* AgCNSe (Pnnm): evGW0@r2SCAN theoretical lowest direct band-gap energy E$_{dir}$ 3.470 eV
* beta-GaS (P6$_3$/mmc), -2.25% uniaxial strain along [0001], other dimensions held: r2SCAN+rVV10 theoretical lowest direct band-gap energy E$_{dir}$ 2.055 eV [measured: unstrained GaS (P63/mmc): smallest direct gap 2.92 eV (modulated reflectance at room temperature)]